Calculated properties

| Compound | Symmetry | Case | experiment | Method | Remark | Result |
|---|---|---|---|---|---|---|
| monoclinic Pt3NiGe2Si2 | Pm, no. 6 | - | - | WC | - | density of states within about 0.2 eV of the Fermi level 0.282 states/eV per atom |
| CdZn4Te5 | I-4m2 | - | - | DFT-PBEsol | - | density 5.769 g/cm³; mean distance to the nearest neighbour 2.650 Å; lattice constant a 4.344 Å; lattice constant c 30.87 Å; mean distance from the Te site to its 4 nearest neighbours 2.666 Å |
| tetragonal Ru2PtNi | P4/mmm, no. 123 | - | - | SevenNet-l3i5 (machine-learned potential) | without LO-TO splitting | top optical phonon 201 cm-1 |
| orthorhombic ordered Mg0.5Zn0.5O | Cmmm, no. 65 | - | Mg0.5Zn0.5O (alloy, P63mc): band gap 4.5 eV (film) | DFT-HSE06 | - | calculated smallest direct gap 3.782 eV |
| hexagonal Li3N | P6/mmm, no. 191 | ε_biax = +1% in the (0001) plane, all other strains zero | - | PET-OMAD-S+D3(BJ) (machine-learned potential) | - | lowest optical phonon at the zone centre (negative if imaginary) -64.03 cm⁻¹ |
| sanmartinite (ZnWO4) | - | - | refractive index 2.2 | DFT-PBEsol | - | lowest optical phonon at the zone centre (negative if imaginary) 91.05 cm⁻¹; mean electronic relative permittivity 5.461; long-wavelength refractive index (mean over directions) 2.337 |
| monoclinic ordered Sn0.25Si0.25Ge0.5O2 | C2/m, no. 12 | C2/m ordered phase, 33% dissimilar pairs | - | MS2 | doubtful: it includes the strain energy of another functional's geometry | energy relative to the P-1 order 25.16 meV/atom |
| AlB2-type VB2 | P6/mmm, no. 191 | - | density 5.1 g/cm³ (hexagonal, X-ray), a = 3.001, c = 3.061 Å (AlB2 type) | DFT-r2SCAN | - | density 5.168 g/cm³; mean distance to the nearest neighbour 1.914 Å; lattice constant a 2.987 Å; lattice constant c 3.017 Å; mean distance from the V site to its 12 nearest neighbours 2.291 Å |
| chalcopyrite ZnGeAs2 | I-42d | +1.5% uniaxial strain along [001], other dimensions held | - | DFT (LDA) | - | lowest optical phonon at the zone centre (negative if imaginary) 70.25 cm⁻¹ |
| rhombohedral CoNi3 | R-3m, no. 166 | -1% strain applied along the [0001] axis | - | DFT-PBEsol | - | lattice constant a 2.449 Å; lattice constant c 23.81 Å; density 9.464 g/cm³; mean distance to the nearest neighbour 2.431 Å; shortest distance from Co to its first shell of neighbours 2.426 Å; longest distance from Co to its first shell of neighbours 2.449 Å |
| zinc blende CrSb | F-43m, no. 216 | - | CrSb (P63/mmc): formation enthalpy -5.999 kJ/mol (powder, 298 K, high-temperature direct synthesis calorimetry) | DFT-PBE | - | energy of formation 0.61 eV/atom |
| MnFe2PdNi8 | P4mm | +1.5% uniaxial strain along [001], other dimensions held | - | DFT-PBE | - | mean distance to the nearest neighbour 2.528 Å; shortest distance from Pd to its first shell of neighbours 2.550 Å; longest distance from Pd to its first shell of neighbours 2.616 Å |
| trigonal CuGaSeTe | P3m1, no. 156 | - | - | DFT (LDA) | doubtful: it includes the strain energy of another functional's geometry | energy of formation 0.00 eV/atom |
| orthorhombic BaCuF4 | Cmc2_1, no. 36 | +1% strain applied along the [100] axis | - | DFT-PBEsol | - | longest distance from Cu to its first shell of neighbours 2.208 Å |
| rhombohedral In6MoO12 | R-3, no. 148 | - | - | DFT-PBEsol | - | energy of formation -1.68 eV/atom |
| La2Ag4ZnAl | R-3m | - | - | DFT (LDA) | - | density of states within about 0.2 eV of the Fermi level 0.546 states/eV per atom |
| GaAlNSb | P3m1 | - | - | DFT-PBEsol | - | density 5.382 g/cm³; mean distance to the nearest neighbour 2.106 Å; lattice constant a 3.134 Å; lattice constant c 8.432 Å; mean distance from the Ga site to its 3 nearest neighbours 1.942 Å |
| hexagonal ordered Ta0.5Nb0.5N | P-6, no. 174 | - | - | MACE-MPA-0 (machine-learned potential) | - | shear modulus (Hill average) 95.55 GPa; Young's modulus (Hill average) 263.0 GPa; elastic constant C11 468.4 GPa; elastic constant C12 312.6 GPa; elastic constant C13 263.5 GPa; elastic constant C33 573.3 GPa |
| cubic Fe3Co | Pm-3m, no. 221 | - | - | AM05 | doubtful | mean Fermi velocity 2.378 10⁵ m/s |
| cubic ordered Rb0.5K0.5CaF3 | Fm-3m, no. 225 | +2% strain applied along the [001] axis | - | DFT-PBE | doubtful | hole mass (harmonic mean over directions) 3.849 m_e |
| tetragonal AlNbO4 | P-4m2, no. 115 | 4 GPa | - | HSE06@PBE | - | calculated band gap 4.29 eV |
| marcasite-type RuP2 | Pnnm | -3% biaxial strain in the (100) plane | - | DFT-PBEsol | - | energy relative to the unstrained cell 33.73 meV/atom; mean in-plane stress, positive in tension -12.99 GPa |
| LaSc2YO6 | R32 | - | - | DFT-PBEsol | - | mean electron mass 0.79 m_e |
| orthorhombic LaScHf2O7 | Immm, no. 71 | C2 ordered phase, 67% dissimilar pairs | - | SevenNet-0 (machine-learned potential) | doubtful: the cells may differ in a second way, such as a distortion that only some of them made, so their differences needn't come from the stated change | energy of formation -3.53 eV/atom |